Within r2SCAN meta-GGA, TaTi2S2Se4 (Cm) (on the lattice of TaSn2S2Se4) is found to have a total magnetic moment per atom of 0.11 μB/atom. WCr2PtN (P4/mmm, no. 123) was studied in r2SCAN meta-GGA, where its total magnetic moment per atom equals 0.00 μB/atom. FeMnPt4Ni4 (P4mm, no. 99) was studied in rMS-RPBEl (remark: not the ground state), where its total magnetic moment per atom equals 1.15 μB/atom. CrSn12 (Im-3, no. 204) was studied in DFT-LDA, where its total magnetic moment per atom equals 0.25 μB/atom. Within HSE06 hybrid DFT, CrMn2Co (Fm-3m) (remark: doubtful: the cells may be in different spin or electronic states, so their differences needn't come from the stated change) is found to have a total magnetic moment per atom of 1.25 μB/atom. ScTiAg4 (P4/mmm, no. 123) (same cell size and shape as ScTiCu4) was studied in PBEsol+SOC, where its total magnetic moment per atom equals 0.07 μB/atom. Within r2SCAN meta-GGA, MnPbSb2O8 (Cmmm, no. 65) (same cell size and shape as MnSnSb2O8) is found to have a total magnetic moment per atom of 0.40 μB/atom. In the lab, AlFeO3 (orthorhombic, Pna21) shows a saturation moment per atom of 0.08 μB (powder, approximate, spontaneous magnetization per Fe). Within r2SCAN meta-GGA, AlFeO3 (R-3c, no. 167) is found to have a total magnetic moment per atom of 1.00 μB/atom. NiMoF6 (R-3, no. 148) ([0001] axis strained uniaxially by -1.2%) was studied in HSE06 hybrid DFT, where its total magnetic moment per atom equals 0.00 μB/atom. Co2Pd2Ni3 (Imm2, no. 44) was studied in r2SCAN meta-GGA, where its total magnetic moment per atom equals 0.98 μB/atom. Within HISS, OsS2Cl12 (C2/m, no. 12) (same cell size and shape as OsS2Br12) is found to have a total magnetic moment per atom of 0.13 μB/atom. Experiment gives CeRu2As2 (I4/mmm) a saturation moment per atom of 0.234 μB (powder, in a saturating field, along c, 2 K, high-field magnetisation along the easy axis). CeRu2As2 (I4/mmm) was studied in r2SCAN meta-GGA, where its total magnetic moment per atom equals 0.12 μB/atom. CaReF6 (R-3m, no. 166) was studied in DD-RSH-CAM, where its total magnetic moment per atom equals 0.38 μB/atom. When Co0.5Ni0.5 (alloy, Fm-3m) is measured, the saturation moment per atom is 1.14 μB. L10 CoNi (input structure: Cmmm, No. 65) was studied in r2SCAN+SOC, where its total magnetic moment per atom equals 1.27 μB/atom. Mn2NiAu3 (Cmmm, no. 65) (same cell size and shape as Mn2PdAu3) was studied in DFT (PBEsol), where its total magnetic moment per atom equals 0.00 μB/atom. Within HSE06 hybrid DFT, SrCo2O3 (Cmmm) (+2.25% shear strain between [001] and [010]) (remark: doubtful) is found to have a total magnetic moment per atom of 0.33 μB/atom. CeRuAsO (P4/nmm, no. 129) was studied in r2SCAN+SOC, where its total magnetic moment per atom equals 0.17 μB/atom. Within DFT (PBEsol), Mn3N2 (I4/mmm, no. 139) (under biaxial strain of +1% in the (001) plane) (remark: not the ground state) is found to have a total magnetic moment per atom of 1.31 μB/atom. Cu2Cr3SbSe8 (R-3m, no. 166) (parallel spin configuration) was studied in HSE12s, where its total magnetic moment per atom equals 0.62 μB/atom. MnTiCl6 (R-3, no. 148) ([11-20], [0001] shear strain component = +1.12%) was studied in r2SCAN meta-GGA, where its total magnetic moment per atom equals 0.62 μB/atom. Fe8Li3ZnGe4 (I4/mmm, no. 139) was studied in GAM, where its total magnetic moment per atom equals 1.32 μB/atom. In the lab, UCu2Si2 (I4/mmm) shows a saturation moment per atom of 0.35 μB (single crystal, 2 K, magnetisation). Within HSE06 hybrid DFT, UCu2Si2 (P4/nmm, no. 129) is found to have a total magnetic moment per atom of 0.44 μB/atom. When unstrained Co (close-packed cubic, Fm-3m) is measured, the saturation moment per atom is 1.7 μB. Within DFT-LDA, fcc Co ([001] axis strained uniaxially by -1%) is found to have a total magnetic moment per atom of 1.49 μB/atom. Within HSE06 hybrid DFT, In2PbFeCl6 (R-3, no. 148) is found to have a total magnetic moment per atom of 0.40 μB/atom. Mg6RuS6O2 (I4/mmm, no. 139) was studied in r2SCAN meta-GGA, where its total magnetic moment per atom equals 0.13 μB/atom. LaMn2GeSi (I4mm, no. 107) ((001) in-plane biaxial strain of +1.5%, no out-of-plane cell relaxation) was studied in AM05, where its total magnetic moment per atom equals 0.72 μB/atom. GdNbSe4 (C2/c, no. 15) was studied in MS-B86bl, where its total magnetic moment per atom equals 1.17 μB/atom. TiCrMo2C2N2 (P-3m1, no. 164) was studied in r2SCAN meta-GGA, where its total magnetic moment per atom equals 0.11 μB/atom. Within r2SCAN meta-GGA, Ba2MnO3 (P-3m1) (at 16 GPa) is found to have a total magnetic moment per atom of 0.83 μB/atom. hematophanite (Pb4Fe3O8Cl) was studied in mBEEF, where its total magnetic moment per atom equals 0.92 μB/atom. Within DFT (PBEsol), MnPt6In (P4/mmm, no. 123) ([110], [001] shear strain component = +1.8%) is found to have a total magnetic moment per atom of 0.51 μB/atom. C4H12Br4FeAs (F-43m, no. 216) ([001], [110] shear strain component = +1.5%) was studied in HSE06+D3, where its total magnetic moment per atom equals 0.23 μB/atom.